Calculated properties

MnP-type platinum silicide, biaxial ε∥ = -4.5%, (001) plane
functional: DFT-PBEsol
volume: 14.3 Å³/atom
experiment: unstrained PtSi (Pnma): volume 14.79 Å³/atom (diffraction)

HfNbTi2O8 (Cmmm)
functional: DFT-HSE06
largest spin moment on one atom: 0.329 μB

Ruddlesden-Popper Ba2PbO4 (I4/mmm)
functional: PET-OMat-S (machine-learned potential)
volume: 18.5 Å³/atom
experiment: volume 17.44 Å³/atom (diffraction)

orthorhombic CaFe2Te4 (Imma, No. 74)
functional: DFT-PBE
net moment: 0.00 μB/atom

trigonal PtS2Se2Zr (P3m1, No. 156), applied [0001]–[1-100] shear of +0.75%
functional: DFT-HSE06
calculated smallest direct gap: 1.188 eV

rhombohedral cobalt aluminide (CoAl) (R-3m, No. 166), biaxial ε∥ = +2%, (0001) plane
functional: DFT-PBE
density of states within about 0.2 eV of the Fermi level: 0.810 states/eV per atom
mean Fermi velocity: 3.652 10⁵ m/s
spin polarisation near the Fermi level: -38.46 %
largest spin moment on one atom: 0.752 μB

monoclinic As4In5P (Cm, No. 8), biaxial ε∥ = -3%, (001) plane
functional: HSEsol
calculated band gap: 0.51 eV

SnGe2SiO8 (C2/m), +0.5% uniaxial strain along [001]
functional: rigid-ion Morse (force field)
volume: 9.7 Å³/atom

trigonal Co5Pd (P-3m1, No. 164), uniaxially strained by -2.4% along [1-100], zero transverse strain
functional: EAM (force field)
energy relative to the unstrained cell: 5.730 meV/atom
uniaxial stress, positive in tension: -6.641 GPa

corundum-type gallium oxide, at p = 1.5 GPa
functional: revPBE
volume: 10.3 Å³/atom
experiment: Ga2O3 (C2/m) at ambient pressure: volume 10.44 Å³/atom (273 K, diffraction)

monoclinic Ge2SSe3 (C2, No. 5), biaxial ε∥ = +2%, (100) plane
functional: DFT-PBE
lattice constant a: 11.00 Å
lattice constant b: 6.189 Å
lattice constant c: 6.064 Å
density: 3.930 g/cm³
mean distance to the nearest neighbour: 2.331 Å
shortest distance from Ge to its first shell of neighbours: 2.263 Å

cubic FeGaNiPt (F-43m, No. 216)
functional: MACE-MPA-0 (machine-learned potential)
elastic constant C11: 146.5 GPa
elastic constant C12: 202.0 GPa
elastic constant C44: 68.41 GPa

hexagonal B2NP (P-6m2, No. 187), at p = 6 GPa
functional: rSCAN
hole mass (harmonic mean over directions): 0.107 m_e

orthorhombic Al2BGaN4 (Pmm2, No. 25)
functional: MACE-MPA-0 (machine-learned potential)
bulk modulus: 213 GPa

CsCl-type AuCd
functional: DFT-PBEsol
density: 14.01 g/cm³
mean distance to the nearest neighbour: 2.877 Å
lattice constant a: 3.323 Å
mean distance from the Cd site to its 8 nearest neighbours: 2.877 Å
experiment: a = 3.34 Å (CsCl type); AuCd (trigonal, P31m): density 14.02 g/cm³ (298 K, X-ray density, X-ray diffraction)

monoclinic CrNbS2Se2 (P2/m, No. 10), +2.4% uniaxial deformation along [010]
functional: vdW-DF2
density of states within about 0.2 eV of the Fermi level: 0.383 states/eV per atom
spin polarisation near the Fermi level: 23.41 %
largest spin moment on one atom: 2.713 μB